Calculated properties

PET-OMAD-S (machine-learned potential) run on Ti2GaSb3 (P-4m2) finished: formation energy = -0.44 eV per atom
Stillinger-Weber (force field) run on Zn5S3Se2 (I-4m2) finished: volume = 21.0 Å³ per atom
HSE06 hybrid DFT run on Si5C2Ge2Sn (R3m) finished: volume = 17.5 Å³ per atom
RPA@r2SCAN run on Se2Br (C2/m) finished: formation energy = -0.05 eV per atom
r2SCAN meta-GGA run on Mn5HgS2Te4 (P3m1), on the lattice of Cd5HgS2Te4 finished: largest spin moment on one atom = 4.670 μB
rev-vdW-DF2 run on beta-GaSe (P63/mmc), initial space group P63/mmc finished: formation energy = -0.56 eV per atom; vs experiment: GaSe (P-6m2): formation enthalpy -159 kJ/mol (298 K)
HISS run on B6P2AsSb3 (P3m1) finished: computed band gap = 0.91 eV
DFT (PBEsol) run on magnesium zirconium oxide Mg6ZrO8 (Fm-3m) finished: lowest optical phonon at the zone centre (negative if imaginary) = 158.8 cm⁻¹, mean electronic relative permittivity = 3.395, long-wavelength refractive index (mean over directions) = 1.843, birefringence (extraordinary less ordinary index) = 0.000
DFT (PBEsol) run on Ti3Ir2NiInAl2 (Amm2) finished: bulk modulus = 176 GPa
HSE06 hybrid DFT run on Sc-Pd-Cu compound Sc2PdCu2 (I4/mmm) finished: computed band gap = 0.00 eV
DFT (PBEsol) run on yttrium scandium gallium nitride YScGa2N4 (P4/mmm) finished: computed band gap = 0.00 eV
sX-LDA run on berndtite (SnS2) (P-3m1) finished: volume = 22.4 Å³ per atom
DFT (PBEsol) run on ordered Cs0.5Rb0.5CaBi (P4mm) finished: formation energy = -0.74 eV per atom
DFT (PBEsol) run on Nb2PtSi2 (Immm), on the lattice of Nb2NiSi2 finished: phonon-limited resistivity at 300 K = 17.4 μΩ cm
r2SCAN meta-GGA run on RuPSe (P21/c), biaxially strained by +2.25% in the (001) plane, cell otherwise fixed finished: mean distance to the nearest neighbour = 2.423 Å, shortest distance from P to its first shell of neighbours = 2.413 Å, longest distance from P to its first shell of neighbours = 2.448 Å
TM run on calcium nickel germanide CaNi2Ge2 (I4/mmm) finished: density of states within about 0.2 eV of the Fermi level = 0.635 states/eV per atom
DFT (PBEsol) run on delafossite CuGaO2, under 10 GPa (remark: without LO-TO splitting) finished: highest zone-center phonon = 753 cm⁻¹; vs experiment: CuGaO2 (rhombohedral delafossite, R-3m) at ambient pressure: highest zone-centre phonon 729 cm⁻¹ (Raman spectroscopy)
PET-OMAD-S (machine-learned potential) run on Al4NAs2Sb (I-4) finished: lowest optical phonon at the zone centre (negative if imaginary) = 98.42 cm⁻¹
DFT (PBEsol) run on calcium palladium oxide CaPdO3 (C2/m) finished: static dielectric constant = 22.8
r2SCAN+D3(BJ) run on ordered Li2Te0.5Se0.5S2 (C2/m) (remark: doubtful: it includes the strain energy of another functional's geometry) finished: formation energy = -0.84 eV per atom
AFQMC run on ordered Mg0.5Zn0.5SiP2 (I-4) finished: cohesive energy = 3.752 eV/atom
DSH run on Al2PAs (Pmc21), +0.5% uniaxial strain along [100] finished: computed band gap = 2.55 eV
rMS-RPBEl run on Ti-Nb-Pd compound TiNbPd2 (P4/mmm) finished: formation energy = -0.44 eV per atom
DFT (PBEsol) run on MgZnGeSe3S (P1) finished: mean electronic relative permittivity = 7.123, long-wavelength refractive index (mean over directions) = 2.669
DFT (PBEsol) run on HfTiZnIn (P4mm), -1.2% biaxial strain in the (001) plane (remark: without LO-TO splitting) finished: highest zone-center phonon = 234 cm⁻¹
DFT-LDA run on ClF (P21/c) (remark: doubtful: it relaxed to a cell whose proportions differ from the given one's by over 8%) finished: lowest optical phonon at the zone centre (negative if imaginary) = 49.29 cm⁻¹
DFT (PBEsol) run on BaSrPtZn (R3m) finished: phonon-limited resistivity at 300 K = 39.2 μΩ cm
r2SCAN meta-GGA run on Sb2SO6 (C2/c) finished: density = 4.810 g/cm³, mean distance to the nearest neighbour = 1.703 Å, lattice constant a = 13.25 Å; vs experiment: Sb2SO6 (phase not stated): density 4.89 g/cm³ (298 K)
PET-OMAD-S (machine-learned potential) run on Cu2CdSiSe2Te2 (Fmm2) finished: formation energy = -0.23 eV per atom
evGW@r2SCAN run on Cs2SCl4IBr (I4mm) finished: computed band gap = 3.79 eV
DFT (PBEsol) run on K2BeGeTe4 (I-4), biaxially strained by +3% in the (001) plane, cell otherwise fixed finished: lowest optical phonon at the zone centre (negative if imaginary) = 29.36 cm⁻¹, mean electronic relative permittivity = 7.972, long-wavelength refractive index (mean over directions) = 2.823
DFT (PBEsol) run on gold vanadium selenide Au3VSe4 (P-43m), (110)-plane biaxial strain: -0.75% finished: lowest optical phonon at the zone centre (negative if imaginary) = 31.26 cm⁻¹